Computed values

AlAgF6 [No. 148], -1% uniaxial strain along [0001] | DFT (PBEsol) (remark: doubtful: the average over energy may be far from the value at the Fermi level itself, and can even change the other way) | near-Fermi-level density of states (DOS, window half-width ≈ 0.2 eV) 1.320 states/eV per atom
Nb3Co8Zn [No. 156] | HISS (remark: doubtful: it relaxed to a cell whose proportions differ from the given one's by over 8%) | near-Fermi-level density of states (DOS, window half-width ≈ 0.4 eV) 0.361 states/eV per atom | spin polarisation in the vicinity of the Fermi level 3.96 % | largest atomic spin magnetic moment 2.138 μ_B
FeTi2Si2 [P4/mbm] | r2SCAN meta-GGA (remark: doubtful) | atomic volume 14.0 Å³/atom
In2Ga2Sb3As [R3m] | r2SCAN+rVV10 | near-Fermi-level density of states (DOS, window half-width ≈ 0.2 eV) 0.056 states/eV per atom
Cu3Au-type PtNi3, +1.5% uniaxial strain along [110] | PBEsol+DMFT | largest local d moment surviving at long times in the paramagnet 0.318 μ_B | instantaneous d-shell moment (maximum over sites) 1.054 μ_B | quasiparticle mass enhancement 1/Z 1.956
KUO3 [No. 221] | LDA+U | largest atomic spin magnetic moment 1.066 μ_B [experimental value: ordered moment 0.2 μB (for U, low-temperature neutron powder diffraction)]
RbMg3CdP3 [No. 25], on the lattice of CsMg3CdP3 | mBEEF | conduction-band effective mass 0.43 m_e
Ni3Bi [I4/mmm] | WC | calculated energy band gap 0.00 eV